| Formula | Space group | Theory | Quasiparticle band gap from QSGW including vertex corrections [eV] | Minimum vertical gap Eg,dir at the vertex-corrected QSGW level [eV] | expt. |
|---|---|---|---|---|---|
| yttrium oxide bromide (YOBr) | #166 | QSGW with the vertex | 6.57 | 6.88 | - |
| 2H-gallium monoarsenide | - | QSGW with the vertex | 1.57 | 1.57 | GaAs (F-43m): band gap = 1.42 eV (300 K); GaAs (sphalerite, F-43m): band gap = 1.43 eV (at Γ) |
| CaBe2N2 | I4/mcm | QSGW with the vertex | 4.84 | 4.97 | - |
| LaBiO2Te | I4mm | QSGW with the vertex | 1.57 | 1.97 | - |
| BeZrN2 | Pnma | QSGW with the vertex | 3.59 | 3.59 | - |
| chalcopyrite silver gallium ditelluride | - | QSGW with the vertex | 1.49 | 1.49 | band gap = 1.32 eV, band gap = 1.32 eV (chalcopyrite, 298 K, direct) |
| barium fluosilicate (BaSiF6) | #166 | QSGW with the vertex | 14.34 | 14.34 | - |
| ZnNH | Cc | QSGW with the vertex | 3.02 | 3.02 | - |